Computed values

| formula | space group | case | functional | remark | result | experimental value |
|---|---|---|---|---|---|---|
| tetragonal Y4NbN5 (110) surface | I4 | 10.6 Å thick layer | r2SCAN | - | mean distance to the closest neighbouring atom 2.224 Å; distance between the top and bottom atomic planes of the slab 9.359 Å; minimum distance between any two atoms 1.973 Å | - |
| rhombohedral BaPd2Au (10-10) surface | R-3m | 5.3 Å thick layer | r2SCAN+SOC | - | calculated VBM–CBM gap 0.00 eV | - |
| rhombohedral Zr2B (11-20) surface | R3m | 6.3 Å thick layer | HSE06 | doubtful: the cells may differ in a second way, such as a distortion that only some of them made, so their differences needn't come from the stated change | DOS near EF (about ±0.2 eV) 0.655 states/eV per atom | - |
| cubic YbIn3 | Pm-3m | - | PBEsol | - | volume 23.7 Å^3/atom | volume 24.51 Å³/atom (diffraction) |
| monoclinic lutetium pyrogermanate (Lu2Ge2O7) | C2/m | (110) slab, 5.4 Å thick layer | r2SCAN | - | electron affinity 3.13 eV | - |
| tetragonal WMo8 (101) surface | I4/mmm | 8.9 Å thick layer | PBEsol | - | calculated VBM–CBM gap 0.00 eV | - |
| tetragonal Sc5Se4 | I4/m | neutral Se vacancy, supercell of 27 atoms | PBEsol | - | DOS near EF (about ±0.4 eV) 0.877 states/eV per atom | - |
| monoclinic Zr2Ta2MoC5 | C2/m | neutral C vacancy (next to 3 Mo and 3 Zr), supercell of 30 atoms | optB88-vdW | - | DOS near EF (about ±0.4 eV) 0.339 states/eV per atom | - |
| trigonal Ta5Al3C | P-31m | Al-site In, 1 of 18 replaced | HISS | - | DOS near EF (about ±0.4 eV) 0.257 states/eV per atom | - |
| monoclinic SrLa3Ag2Zn2 | Cm | - | PET-MAD-S 1.6 (machine-learned potential) | - | volume 28.3 Å^3/atom | - |
| orthorhombic La2PdAs (001) surface | Cmcm | 8.7 Å thick layer | PBEsol | - | surface energy 1.17 J m⁻² | - |
| WTiO4 | I41md | - | PBEsol | without LO-TO splitting | maximum zone-center phonon frequency (no LO-TO splitting) 724 cm⁻¹ | - |
| kesterite Cu2ZnSnSe4 | I-4 | I substituting for Se, 1 in 20 | MACE-MPA-0 (machine-learned potential) | - | substitution energy 0.46 eV | - |
| orthorhombic Fe5Ir | Cmmm | - | WC | - | DOS near EF (about ±0.2 eV) 0.891 states/eV per atom; DOS spin polarization near EF 22.20 %; maximum local spin moment 2.530 μB | - |
| tetragonal TiIr2In | P4/mmm | - | mBEEF | - | DOS near EF (about ±0.2 eV) 0.354 states/eV per atom; average Fermi velocity 6.490 10⁵ m/s | - |
| SnGe2Si2 | Imm2 | neutral Ge-on-Sn antisite (site 2 of 2), 30-atom cell | PBEsol | - | DOS near EF (about ±0.4 eV) 0.058 states/eV per atom | - |
| Al3NP2 | P3m1 | - | r2SCAN0 | - | calculated max. energy gap near EF 1.930 eV; calculated HOMO-LUMO energy gap ΔEHL 1.930 eV | - |
| orthorhombic RhPt5 (100) surface | Cmmm | 7.8 Å thick layer | PET-MAD-S 1.6 (machine-learned potential) | - | surface energy 2.05 J m⁻² | - |
| rhombohedral Sn2PtS6 | R-3 | 2D sheet, 2-layer | HSE06+D3 | - | calculated VBM–CBM gap 2.84 eV | - |
| RuCo3Si8 | Fmmm | - | BEEF-vdW | - | DOS near EF (about ±0.4 eV) 0.441 states/eV per atom | - |
| hexagonal C40 titanium disilicide | - | - | SOGGA | - | DOS near EF (about ±0.4 eV) 0.428 states/eV per atom | - |
| triclinic Pd5Au4Ag2 | P-1 | Ag-site Li, 1 of 6 replaced | r2SCAN | - | a 4.903 Å; unit-cell edge length b 4.932 Å; c-axis lattice parameter 7.475 Å; mean dopant–neighbour distance over the 12 closest atoms 2.810 Å; relative variation of the volume per atom -0.712 % | - |
| hexagonal Ti4AuGaC2 | P-6m2 | - | HSE06 | - | calculated VBM–CBM gap 0.00 eV | - |
| 2H-MoS2 | P63/mmc | Ge substituting for Mo, 1 in 8 | LAK | doubtful: it includes the strain energy of another functional's geometry | substitution energy 5.34 eV | - |
| orthorhombic V3Mo (001) surface | Cmcm | 6.4 Å thick layer | r2SCAN | - | surface energy 2.78 J m⁻² | - |
| Pt3Ni7 | Pmm2 | (110) surface, 6.3 Å film | r2SCAN | - | surface energy 1.84 J m⁻² | - |
| normal spinel nickel aluminate | - | Al-site Ge, 1 of 16 replaced | r2SCAN | - | net magnetic moment of the simulation cell (spin only) 15 μB | - |
| tetragonal Hg3STe2 (100) surface | I-4m2 | 4.5 Å thick layer | r2SCAN | - | electron affinity 4.15 eV | - |
| monoclinic Sb2STe2 | Pm | - | MS-B86bl | doubtful: it includes the strain energy of another functional's geometry | formation enthalpy -0.09 eV atom⁻¹ | - |
| trigonal Ga7AlTe3Se5 | P3m1 | Se-site Cl (site 2 of 5), 1 of 15 replaced | DD-r2SCANH | - | calculated HOMO-LUMO energy gap ΔEHL 0.000 eV; maximum local spin moment 0.081 μB | - |
| Fe7CoB4 | Amm2 | neutral Co-on-Fe antisite (site 5 of 5), 36-atom cell | AM05 | - | DOS near EF (about ±0.4 eV) 0.857 states/eV per atom; DOS spin polarization near EF -21.17 %; net magnetic moment of the simulation cell (spin only) 40.99 μB; maximum local spin moment 2.058 μB | - |
| tetragonal Sc4Ru3Co (100) surface | I4/mmm | 4.4 Å thick layer | HSE03 | - | DOS near EF (about ±0.2 eV) 0.522 states/eV per atom; DOS spin polarization near EF -15.77 %; maximum local spin moment 1.907 μB | - |